Task: estimate the hybrid DFT (HSE06) result for LuTiBi in #139.
Answer: theoretical band gap 0.00 eV

Q: What does hybrid DFT (HSE06) give for CaGa<sub>2</sub>P<sub>2</sub> in #194?
A: The theoretical band gap is 0.76 eV.

Task: estimate the DFT-PBE result for SrAgAs in P63/mmc.
Answer: theoretical band gap 0.00 eV

When ZrIrSb (F-43m) is measured, the optical gap is 1.9 eV (diffuse reflectance).
Task: estimate the evGW0 result for ZrIrSb in #216.
Answer: theoretical band gap 1.90 eV

Q: What does DFT (r2SCAN) give for Cd<sub>3</sub>Sb<sub>5</sub>O<sub>14</sub> in #1?
A: The theoretical band gap is 0.00 eV.

Task: estimate the GW (G₀W₀@r2SCAN) result for barium fluorosilicate (BaSiF<sub>6</sub>) in #166 (start: r²SCAN).
Answer: theoretical band gap 12.76 eV

Task: estimate the DFT (r2SCAN) result for Na<sub>2</sub>FeO<sub>3</sub> in #2.
Answer: theoretical band gap 1.65 eV

Task: estimate the DFT (r2SCAN) result for Ac<sub>2</sub>Cu<sub>2</sub>O<sub>5</sub> in #127.
Answer: theoretical band gap 0.32 eV

Q: What does hybrid DFT (HSE06) give for SrAgP in #194?
A: The theoretical band gap is 0.89 eV.

Q: What does DD-RSH-CAM with spin-orbit coupling give for Cs<sub>2</sub>SiSe<sub>4</sub> in #12?
A: The theoretical band gap is 3.84 eV.

Q: What does hybrid DFT (HSE06) give for KPt<sub>2</sub>S<sub>3</sub> in #166?
A: The theoretical band gap is 2.21 eV.

Task: estimate the hybrid DFT (HSE06) result for Ge<sub>2</sub>Si<sub>7</sub>Cl in #166.
Answer: theoretical band gap 1.15 eV

In the lab, AgInTe2 (I-42d) shows a band gap of 1.03 eV.
Q: What does hybrid DFT (HSE06) give for silver indium telluride (AgInTe<sub>2</sub>) in #26?
A: The theoretical band gap is 0.78 eV.

Task: estimate the DFT (r2SCAN) result for ScCrSi in #129.
Answer: theoretical band gap 0.00 eV

Task: estimate the hybrid DFT (HSE06) result for AlBS3 in C2/m.
Answer: theoretical band gap 1.98 eV

Q: What does hybrid DFT (HSE06) give for ZnAl<sub>3</sub>TiN<sub>5</sub> in #156?
A: The theoretical band gap is 2.23 eV.

Task: estimate the r2SCANh result for ordered CdGa<sub>0.75</sub>Al<sub>1.25</sub>S<sub>4</sub> in #82.
Answer: theoretical band gap 3.85 eV

Task: estimate the HSEsol result for K2SiP2 in Ibam.
Answer: theoretical band gap 1.91 eV

Q: What does optB86b-vdW give for PdTe2Cl6 in P-1?
A: The theoretical band gap is 1.15 eV.

Q: What does DFT-PBE give for LaCuZn<sub>2</sub> in #63?
A: The theoretical band gap is 0.00 eV.

Q: What does DFT (r2SCAN) give for Li<sub>4</sub>MoO<sub>5</sub> in #79?
A: The theoretical band gap is 3.33 eV.

Q: What does hybrid DFT (HSE06) give for CsAsS<sub>2</sub> in #14?
A: The theoretical band gap is 2.77 eV.

Measurements on PtAl (P213) find a band gap of 0 eV (a metal, no gap).
Q: What does DFT (r2SCAN) give for PtAl in #225?
A: The theoretical band gap is 0.00 eV.

Q: What does DFT-PBE give for NaLi<sub>2</sub> in #191?
A: The theoretical band gap is 0.00 eV.